Calculated properties

MgFePt2 [P4/mmm, no. 123], -0.5% biaxial strain in the (001) plane | SevenNet-l3i5 (machine-learned potential) (remark: doubtful: it relaxed to a cell whose proportions differ from the given one's by over 8%) | volume per atom: 14 Å³/atom
Ca3S2BrCl [Cm] | LDA | lowest Γ-point phonon frequency excluding acoustic modes (imaginary reported as negative): 83.20 cm⁻¹
Ce3Ni2O6 [I4/mmm, no. 139] | r²SCAN (remark: doubtful) | volume per atom: 13 Å³/atom
tetrataenite (NiFe), +0.5% biaxial strain in the (110) plane | HSE03 | calculated electronic band gap: 0.0 eV
Ba2La4SO7 [R3m, no. 160], +4.5% biaxial strain in the (0001) plane, other dimensions held | r²SCAN | lowest Γ-point phonon frequency excluding acoustic modes (imaginary reported as negative): 46.76 cm⁻¹
KCu2BiCl6 [R-3] | r²SCAN (remark: doubtful) | hole effective mass (harmonic mean over directions): 3.056 m₀
FeMn2Pt [P4/mmm, no. 123] | PET-OMat-S (machine-learned potential) | bulk elastic modulus: 106 GPa
Nb3Ru [Fm-3m] | HSE06 | DOS near EF (about ±0.2 eV): 0.507 states/eV per atom | average electron speed at the Fermi level: 5.736 10⁵ m/s
Ti3Nb3C4N2 [P4mm, no. 99] | SG4 | formation energy from the elements: -1.0 eV atom⁻¹
YTaN2 [P6_3/mmc, no. 194] | GGA-PBEsol | volume per atom: 12 Å³/atom
wurtzite MgSe [P6_3mc, no. 186], -1% biaxial strain in the (0001) plane | r²SCAN+D3(BJ)-ATM | low-frequency dielectric constant: 7
Ta10CoRh [I4/mmm] | vdW-DF2 | DOS near EF (about ±0.4 eV): 1.020 states/eV per atom | highest phonon frequency at q = 0 for the cell used in the calculation: 172.4 cm⁻¹
ordered Sc0.25Ga0.25Al0.5N [Cmmm, no. 65], at 4 GPa | GGA-PBEsol | volume per atom: 9 Å³/atom
CuMg2As2O8 [P-1, no. 2] | r²SCAN+rVV10 | calculated electronic band gap: 1.8 eV
Cs2AcLaSe4 [P2/m, no. 10] | TM | calculated electronic band gap: 2.2 eV
ZnGeO3 [Amm2, no. 38], +2% uniaxial strain along [010] | SevenNet-l3i5 (machine-learned potential) | volume per atom: 15 Å³/atom
ordered Cd0.75Zn0.25S0.5Te0.5 [R3m, no. 160] | r²SCAN | ρ: 5.265 g/cm3 | average nearest-neighbor distance: 2.542 Å | lattice constant a: 4.315 Å | lattice parameter c: 42.36 Å | ⟨dNN⟩ (Zn site, 4-fold coordination): 2.568 Å
perovskite GdScO3 | r²SCAN (remark: without LO-TO splitting) | highest phonon wavenumber at q = 0 (without LO–TO splitting): 664 cm⁻¹ [lab value: highest zone-centre phonon 669 cm⁻¹ (single crystal, polarized Raman scattering at room temperature)]
Mo4Pt [R-3m, no. 166] | LDA | DOS near EF (about ±0.2 eV): 0.852 states/eV per atom
La6BiS12 [R-3] | r²SCAN (remark: doubtful) | DOS near EF (about ±0.4 eV): 0.318 states/eV per atom
InGa4As5 [I-4m2], on the lattice of InGa4P5 | GGA-PBEsol (remark: without LO-TO splitting) | highest phonon wavenumber at q = 0 (without LO–TO splitting): 303 cm⁻¹
TiIrCdAl [F-43m] | PET-MAD-S 1.6 (machine-learned potential) | bulk elastic modulus: 157 GPa
HfSi2C3 [Imm2, no. 44] | PBE0-1/3 | calculated electronic band gap: 2.4 eV
ordered PdTeI1.5Br0.5 [Pm, no. 6] | GAM (remark: doubtful: it includes the strain energy of another functional's geometry) | formation energy from the elements: -0.2 eV atom⁻¹
VMo3 [Fm-3m] | LAK | formation energy from the elements: -0.1 eV atom⁻¹
La2Pt2Mg [Immm, no. 71] | HSE06 | lowest Γ-point phonon frequency excluding acoustic modes (imaginary reported as negative): 80.98 cm⁻¹
NbZrAg [I4mm, no. 107] | PET-OMat-S (machine-learned potential) | volume per atom: 19 Å³/atom
ZnZr3 [P-6m2] | HISS+SOC | lowest Γ-point phonon frequency excluding acoustic modes (imaginary reported as negative): 59.76 cm⁻¹
ordered Ti2Se0.5S0.5 [P-6m2, no. 187] | PET-MAD-S 1.6 (machine-learned potential) | bulk elastic modulus: 122 GPa
cinnabar-type CdTe, +2.4% biaxial strain in the (10-10) plane | HSE06 | calculated direct gap Eg,dir: 1.093 eV [lab value: unstrained CdTe (β, F-43m): band gap 1.44 eV (300 K)]
BaMgAu2Ga [I-4m2, no. 119] | HSE06 | DOS near EF (about ±0.2 eV): 0.410 states/eV per atom
InGa3Al2P6 [C222, no. 21] | GGA-PBEsol | formation energy from the elements: -0.4 eV atom⁻¹